Simulation summary

formula	symmetry	system	experimental value	functional	remark	result
AlO4ScZn	R3m	-1.2% uniaxial strain along [0001]	-	r2SCAN	-	average κL at 300 K 19.11 W/(m·K); 300 K lattice thermal conductivity (LTC) transverse to the c axis 22.43 W/(m·K); κph ∥ c at 300 K 12.47 W/(m·K); average lattice thermal conductivity of the isotopically pure crystal at 300 K 19.52 W/(m·K)
Cd6SSeTe4	P3m1	-	-	PBEsol	-	volume per atom 31.5 Å^3/atom
WZr5	C2/m	-	-	HSE06	-	DOS within ~0.2 eV of EF 0.955 states/eV per atom
B2Ir	Pmmn	-	-	rMS-RPBEl	-	volume per atom 9.5 Å^3/atom
ScNbO4	C2/m	-	ScNbO4 (P2/c): optical gap 4.8 eV (from a fit with excitons, not a Tauc plot, at room temperature, by diffuse reflectance, on a powder)	DSH	-	theoretical bandgap energy 6.22 eV
AlMnNiRu	F-43m	+2.25% uniaxial strain along [001], other dimensions held	-	HSE06	-	magnetization M 1.14 μ_B/atom
Au2Cd3Ir	P4/mmm	-	-	MACE-MPA-0 (machine-learned potential)	doubtful: it relaxed to a cell whose proportions differ from the given one's by over 8%	bulk modulus B 105 GPa
In3AlPSb3	Amm2	-	-	PET-MAD-S 1.6 (machine-learned potential)	-	volume per atom 31.1 Å^3/atom
PdSe2	Pa-3	+2.25% biaxial strain in the (001) plane, other dimensions held	-	optB86b-vdW	-	energy relative to the unstrained structure 11.54 meV per atom; mean in-plane stress (negative in compression) 3.930 GPa
PtRu2	I4/mmm	-	-	HSE06	-	ΔHf -0.02 eV per atom
C6HfSi5	R3	+3% biaxial strain in the (0001) plane	-	PBEsol	-	εs 15.2
Ba2Mg2Se3S	Pmm2	-	-	DD-r2SCANH	-	theoretical bandgap energy 3.57 eV
Zr3NiCu2Al3	P-62m	-	-	EAM (force field)	-	lowest zone-center optical phonon frequency (negative if imaginary) 104.7 cm-1
Cd2Se5Zn3	R3m	-	-	r2SCAN	doubtful	εs 9.8
half-Heusler NiSbV	-	at 2.5 GPa	-	HSE06	-	volume per atom 16.9 Å^3/atom
tellurobismuthite (Bi2Te3)	-	-	-	GFN1-xTB (tight binding)	-	lowest zone-center optical phonon frequency (negative if imaginary) 46.08 cm-1